| compound | space group | measured | method | formation energy per atom [eV atom⁻¹] |
|---|---|---|---|---|
| Th3P4-type La3Te4 | - | - | PBEsol | -1.62 |
| SrGa2S4 | Fddd | - | PBE | -1.18 |
| LiIO3 | P63 | formation enthalpy = -120.31 kcal/mol, or -1.0434 eV/atom (298 K) | r²SCAN+D3 | -1.04 |
| α-AlCe3 | - | formation enthalpy = -110 kJ/mol (give or take 0.02, at 300 K, by direct isoperibol calorimetry) | r²SCAN+rVV10 | -0.18 |
| GaBr3 | P21/c | GaBr3 (phase not stated): formation enthalpy = -92 kcal/mol | PET-OMATPES (a learned potential that was trained on r²SCAN), at its own relaxed structure and not DFT's | -0.94 |
| In3Ce | Pm-3m, cubic | formation enthalpy = -47.88 kcal/mol (AuCu3 type, 298 K, DTA) | r²SCAN+D3 | -0.54 |
| B20 AlPt | - | formation enthalpy = -47.95 kcal/mol, or -1.04 eV/atom (298 K) | BEEF-vdW, with its ensemble's spread | -1.01 |
| AlB2-type ScB2 | P6/mmm, hexagonal | formation enthalpy = -307 kJ/mol (298 K, solute-solvent drop calorimetry) | PET-OMATPES (a learned potential that was trained on r²SCAN), at its own relaxed structure and not DFT's | -0.90 |
| CaI2 | P-3m1, trigonal | formation enthalpy = -535 kJ/mol (298 K) | SCAN | -1.81 |
| NdB4 | P4/mbm, tetragonal | formation enthalpy = -266 kJ/mol (give or take 0.016, at 298 K) | r²SCAN0 | -0.67 |
| Al5Co2 | P6_3/mmc, hexagonal | formation enthalpy = -290 kJ/mol (experimental value quoted from de Boer et al.) | vdW-DF-cx | -0.46 |
| AuRbCl4 | C2/c, monoclinic | formation enthalpy = -614 kJ/mol (isoperibol solution calorimetry) | HSE06 | -1.00 |